First-principles data

Q: What does rVV10 give for Hf2 S1 Se2 Te1 (space group P3m1, trigonal)?
A: The volume is 26.3 Å³ per atom.

Q: What does DFT (LDA) give for 4H-germanium (uniaxial [11-20] strain of -2.4%) (remark: without LO-TO splitting)?
A: The highest zone-center phonon is 295 cm⁻¹.
In the lab, unstrained Ge (diamond cubic, Fd-3m) shows a highest zone-centre phonon of 300.5 cm⁻¹ (300 K, micro-Raman spectroscopy).

Task: estimate the PET-OMAD-S (machine-learned potential) result for ScZrBi (space group I4/mmm).
Answer: bulk modulus 78 GPa

Q: What does PBEsol+SOC give for Na2MoBr6 (space group R-3) (-1.5% uniaxial strain along [11-20])?
A: The magnetic moment is 0.22 μB per atom.

Task: estimate the DFT (r2SCAN) result for As1 Cu3 Se4 (space group P-43m, cubic).
Answer: density of states within about 0.2 eV of the Fermi level 0.361 states/eV per atom, shear modulus (Hill average) 23.33 GPa, Young's modulus (Hill average) 62.95 GPa, elastic constant C11 91.00 GPa, elastic constant C12 58.68 GPa and elastic constant C44 29.84 GPa
Experimentally, As1 Cu3 Se4 (I-42m) has a shear modulus of 25.2 GPa (298 K, ultrasound) and a Young's modulus of 70 GPa (298 K).

Q: What does hybrid DFT (HSE06) give for Ge1 Sb2 Se2 Te2 (space group R-3m, rhombohedral)?
A: The volume is 27.0 Å³ per atom.

Task: estimate the hybrid DFT (HSE06) result for Rh1 Ti1 (space group P2/m, monoclinic).
Answer: computed band gap 0.00 eV
In the lab, Rh1 Ti1 (phase not stated) shows a band gap of 0 eV (a metal, no gap).

Q: What does hybrid DFT (HSE06) give for Bi1 K1 S1 Te1 (space group R3m, rhombohedral)?
A: The lowest optical phonon at the zone centre (negative if imaginary) is 55.18 cm⁻¹.

Task: estimate the DFT-PBEsol result for F2 Mg1 Sr1 (space group R-3m, rhombohedral).
Answer: elastic constant C13 31.38 GPa, elastic constant C33 94.81 GPa, elastic constant C44 20.09 GPa and Poisson's ratio (Hill average) 0.408

Task: estimate the DFT (LDA) result for TiC (titanium monocarbide) (space group Immm, orthorhombic) (constrained to the TiB lattice).
Answer: density of states within about 0.4 eV of the Fermi level 0.174 states/eV per atom

Q: What does rVV10 give for MgHg2ZnSe4 (space group R3m) (+2.4% uniaxial strain along [0001])?
A: The volume is 28.5 Å³ per atom.

Q: What does DFT-PBEsol give for Hf4GaPb (space group I422) (remark: without LO-TO splitting)?
A: The highest zone-center phonon is 241 cm⁻¹.

Q: What does hybrid DFT (HSE06) give for O6 Sc2 Sn1 Sr1 (space group R3, rhombohedral) (constrained to the Sc2CaSnO6 lattice)?
A: The computed band gap is 5.08 eV.

Q: What does DFT-PBEsol give for BaHfAs2O8 (space group C2/m) (at 8 GPa)?
A: The lowest optical phonon at the zone centre (negative if imaginary) is 37.15 cm⁻¹, the mean electronic relative permittivity is 3.598 and the long-wavelength refractive index (mean over directions) is 1.897.

Q: What does hybrid DFT (HSE06) give for Al2SSe2 (space group Imm2)?
A: The computed smallest direct gap is 3.329 eV and the hole mass (harmonic mean over directions) is 1.192 m_e.

Task: estimate the DFT (r2SCAN) result for Zr2VSi2Ge (space group Cmmm).
Answer: density 6.036 g/cm³, mean distance to the nearest neighbour 2.622 Å, lattice constant a 3.959 Å, lattice constant b 4.640 Å, lattice constant c 10.85 Å and mean distance from the Zr site to its 12 nearest neighbours 2.970 Å

Q: What does DFT-PBEsol give for As2 Ba3 Bi1 (space group P-62m, hexagonal)?
A: The shear modulus (Hill average) is 14.36 GPa, the Young's modulus (Hill average) is 37.68 GPa, the elastic constant C11 is 52.57 GPa, the elastic constant C12 is 29.86 GPa, the elastic constant C13 is 21.34 GPa and the elastic constant C33 is 51.57 GPa.

Q: What does r2SCAN+SOC give for Ca1 Cu2 Se2 (space group P-3m1, trigonal)?
A: The volume is 19.5 Å³ per atom.

Q: What does DFT-PBEsol give for B1 In3 N1 P3 (space group Cm, monoclinic)?
A: The elastic Debye temperature is 317.4 K.

Q: What does DFT (LDA) give for ordered GeTe0.25Se0.75 (space group R3m, rhombohedral)?
A: The bulk modulus is 49 GPa.
In the lab, GeTe0.25Se0.75 (alloy, P63mc) shows a bulk modulus of 20 GPa (synchrotron powder XRD in a diamond anvil cell).

Q: What does HSE06+D3(BJ) give for As1 O2 S4 Sb3 (space group Cm, monoclinic) (remark: doubtful: it relaxed to a cell whose proportions differ from the given one's by over 8%)?
A: The formation energy is -0.53 eV per atom.

Q: What does vdW-DF-C09 give for Cu2 Sn1 Zr1 (space group Fm-3m, cubic)?
A: The lowest optical phonon at the zone centre (negative if imaginary) is 151.3 cm⁻¹.

Task: estimate the DFT (r2SCAN) result for SrRuO3 (space group I4/mcm) (-1% biaxial strain in the (110) plane).
Answer: lowest optical phonon at the zone centre (negative if imaginary) -107.0 cm⁻¹

Q: What does r2SCAN+D3(BJ) give for BaAs2O4 (space group R-3m)?
A: The formation energy is -1.56 eV per atom.